monoclinic Cd<sub>2</sub>Hg<sub>2</sub>Se<sub>3</sub>Te [Pm, monoclinic] by Stillinger-Weber (force field) (remark: without LO-TO splitting) -> highest-frequency Γ mode without LO–TO splitting 245 cm-1
orthorhombic Zr<sub>3</sub>NbTi<sub>4</sub>Si<sub>8</sub> [Pmm2, orthorhombic] by MACE-MPA-0 (machine-learned potential) -> formation energy from the elements -0.52 eV per atom
orthorhombic Ga<sub>3</sub>AlAs<sub>4</sub> [Amm2, orthorhombic], -3% [001] uniaxial strain by PBE -> m<sub>e</sub>* 0.03 m0
trigonal WTi<sub>3</sub>Se<sub>5</sub>Te<sub>3</sub> [P3m1, trigonal] by rVV10 -> theoretical density 6.286 g cm⁻³, avg. NN distance r<sub>NN</sub> 2.667 Å, cell length a 3.563 Å, unit-cell parameter c 26.55 Å, ⟨d⟩ from the Ti site to its 6 NNs 2.671 Å
monoclinic TaNb<sub>3</sub>C<sub>4</sub> [C2/m, monoclinic], at a pressure of 3 GPa by r2SCAN -> mean atomic volume 11.1 Å³/atom
monoclinic YScGa<sub>4</sub>N<sub>6</sub> [Cm, monoclinic], (001) in-plane biaxial strain of -2.4% by PBE -> m<sub>e</sub>* 0.42 m0
trigonal MgSnO<sub>2</sub> [P3m1, trigonal] by LDA -> mean atomic volume 14.9 Å³/atom
tetragonal La<sub>2</sub>Ag<sub>2</sub>Hf<sub>3</sub>O<sub>10</sub> [I4/mmm, tetragonal] by LDA (remark: doubtful) -> hole effective mass (harmonic mean over directions) 2.398 m0
monoclinic CuNi<sub>3</sub>Fe<sub>8</sub>O<sub>16</sub> [C2, monoclinic] by PBE+U -> cell length a 8.549 Å, b-axis length 8.459 Å, unit-cell parameter c 8.557 Å, conventional unit-cell parameter β 90.10 °
Mg3ZnS3Se [Pmm2] by GLLB-SC -> m<sub>e</sub>* 0.28 m0
orthorhombic Fe<sub>2</sub>PtPd<sub>2</sub>Ni<sub>3</sub> [Pmm2, orthorhombic], cell parameters taken from Fe<sub>2</sub>CoPd<sub>2</sub>Ni<sub>3</sub> by PBE -> avg. NN distance r<sub>NN</sub> 2.511 Å, ⟨d⟩ from the Pt site to its 12 NNs 2.656 Å
triclinic BaSr<sub>2</sub>Cr<sub>3</sub>O<sub>9</sub> [P1, triclinic] by PBE+U -> total magnetic moment per atom 0.40 μB/atom
trigonal ScGeBi<sub>3</sub>Se<sub>7</sub> [P3m1, trigonal], sheared by +3.6% between the [0001] and [11-20] axes by r2SCAN+rVV10 -> energy relative to the unstrained structure 1.744 meV/atom, σ<sub>shear</sub> 0.545 GPa
CaZnO2 [P-6m2] by PBE -> formation energy from the elements -2.02 eV per atom
tungsten(IV) sulfide, nanosheet, strained +0.5% along both in-plane axes by PBE -> m<sub>e</sub>* 0.30 m0
zinc-blende ZnTe by GW (G0W0@PBE) -> calculated energy band gap 1.95 eV; vs measured: band gap 2.25 eV (cubic, 300 K)
β-trisilicon tetranitride by PBE -> mean atomic volume 10.7 Å³/atom; vs measured: volume 10.40 Å³/atom (295 K, diffraction)
LaAlSc2O6 [P-3m1] by PBE -> mean atomic volume 13.3 Å³/atom
orthorhombic CuNiF<sub>4</sub> [Cmmm, orthorhombic], +1.5% [100] uniaxial strain by PBE (remark: doubtful) -> total magnetic moment per atom 0.17 μB/atom
tetragonal ditantalum pentoxide [I4/mmm, tetragonal] by PBEsol -> cell length a 5.251 Å, unit-cell parameter c 9.587 Å, theoretical density 5.551 g cm⁻³, avg. NN distance r<sub>NN</sub> 1.909 Å; vs measured: Ta2O5 (orthorhombic): density 8.02 g/cm³ (theoretical density)
trigonal NbReSSe<sub>3</sub> [P3m1, trigonal] by PBE+D3(BJ) -> mean atomic volume 19.6 Å³/atom
monoclinic yttrium orthoniobate [P2/c, monoclinic], (010)-plane biaxial strain: +2%, cell clamped out of plane by PBEsol (remark: without LO-TO splitting) -> highest-frequency Γ mode without LO–TO splitting 770 cm-1; vs measured: unstrained YNbO4 (M fergusonite (monoclinic), C2/c): highest zone-centre phonon 832 cm⁻¹ (Raman-active modes only, Raman spectroscopy)
orthorhombic Ag<sub>3</sub>CuIn<sub>8</sub> [C222, orthorhombic], (001) in-plane biaxial strain of -3% by r2SCAN -> calculated energy band gap 0.00 eV
orthorhombic ZrTi<sub>3</sub>O<sub>8</sub> [C222, orthorhombic], (010) in-plane biaxial strain of +1.5% by HSE06 -> calculated minimum direct band gap 3.537 eV